Calculated properties

| crystal | symmetry | system | lab value | theory | remark | result |
|---|---|---|---|---|---|---|
| TiSiO4 | I-4 | - | - | rSCAN | - | computed E$_{g}$ (direct) 4.691 eV |
| chalcopyrite zinc germanium arsenide | - | +1.2% (001) biaxial strain | unstrained ZnGeAs2 (chalcopyrite, I-42d): band gap 1.15 eV (at Γ) | Hartree-Fock | - | computed band gap E$_{g}$ 6.4 eV |
| orthorhombic ordered BaMg$_{0.5}$Cd$_{1.5}$Ge$_{2}$ | C222 | - | - | PBEsol | - | average nearest-neighbor distance around Cd (CN = 4) 2.792 Å |
| B20 PtAl | P213 | +1.6% biaxial strain in the (111) plane, other dimensions held | unstrained PtAl (P213): band gap 0 eV (a metal, no gap) | WC | - | computed band gap E$_{g}$ 0.0 eV |
| t-hafnia | - | - | HfO2 (phase not stated): static permittivity 25 (bulk value) | r²SCAN | doubtful: two programs disagree under PBEsol | static dielectric constant 121 |
| cubic ErMnNi$_{4}$ | F-43m | - | - | PBEsol | - | formation energy -0.2 eV atom⁻¹ |
| orthorhombic InO$_{3}$Sb | Pna2$_{1}$ | - | - | SCAN+rVV10 | doubtful: it includes the strain energy of another functional's geometry | formation energy -1.6 eV atom⁻¹ |
| monoclinic FTeY | C2/m | - | - | r²SCAN | doubtful | average electronic part of the relative permittivity 6.548; mean long-wavelength refractive index 2.559 |
| trigonal BaBiO$_{6}$P | P312 | - | - | r2SCAN+D3(BJ)-ATM | - | lowest zone-centre optic mode frequency (negative when imaginary) 95.34 cm^-1; average electronic part of the relative permittivity 3.945; mean long-wavelength refractive index 1.986; birefringence (n$_{e}$ − n$_{o}$) -0.340 |
| rhombohedral AlV$_{3}$Zr$_{2}$ | R-3m | - | - | LDA+SOC | - | density of states within about 0.2 eV of the Fermi energy 1.754 states/eV per atom |
| tetragonal GaNTi$_{3}$ | P4/mbm | - | - | HSE06 | doubtful: it includes the strain energy of another functional's geometry | formation energy -1.1 eV atom⁻¹ |
| tetragonal barium thioaluminate | I422 | - | BaAl2S4 (cubic, Pa-3): band gap 4.1 eV | DD-r2SCANH | - | computed E$_{g}$ (direct) 5.648 eV |
| CaRuSi2 | P4/mmm | - | - | PBEsol | - | density of states within about 0.2 eV of the Fermi energy 0.658 states/eV per atom; ⟨v$_{F}$⟩ 3.160 10⁵ m/s; arithmetic mean of the Voigt and Reuss shear moduli 62.93 GPa; polycrystalline Young's modulus (Hill) 160.0 GPa; C11 194.0 GPa; C12 56.51 GPa |
| monoclinic PbSSe$_{2}$TeZn$_{3}$ | Cm | - | - | PET-MAD-S 1.6 (machine-learned potential) | - | V/N 26 Å³/atom |
| La2ScAlO6 | P-6m2 | - | - | PBEsol | - | formation energy -3.0 eV atom⁻¹ |
| orthorhombic sodium thiophosphate | Pmn2$_{1}$ | using the Ag$_{3}$PS$_{4}$ cell parameters | - | HSE06 | - | nearest-neighbor distance averaged over all atoms 2.311 Å; Na-site bond length averaged over the 4 nearest neighbours 2.804 Å |
| BaPtZn2 | R-3m | - | - | PBEsol | - | V/N 23 Å³/atom |
| 4H-germanium | - | +1.2% (11-20) biaxial strain | - | HSE06 | - | computed band gap E$_{g}$ 0.3 eV |
| Pb6STe5 | C2/m | - | - | MACE-MPA-0 (machine-learned potential) | - | V/N 34 Å³/atom |
| R-Nb2O5 | C2/m | - | Nb2O5 (orthorhombic, Pbam): band gap 3.5 eV | GW (G₀W₀@r2SCAN) | - | computed E$_{g}$ (direct) 4.493 eV |
| rhombohedral CuMg$_{4}$Rh$_{3}$ | R-3m | - | - | optB88-vdW | - | formation energy -0.5 eV atom⁻¹ |
| monoclinic CdPb$_{3}$Se$_{4}$ | C2/m | -1.5% (010) biaxial strain | - | LDA | - | V/N 26 Å³/atom |
| monoclinic AsMoP | C2/m | - | - | PBEsol | - | formation energy -0.5 eV atom⁻¹ |
| cubic LiRu$_{2}$Si | Fm-3m | using the LiCo$_{2}$Si cell parameters | - | MACE-MPA-0 (machine-learned potential) | - | lowest zone-centre optic mode frequency (negative when imaginary) 260.6 cm^-1 |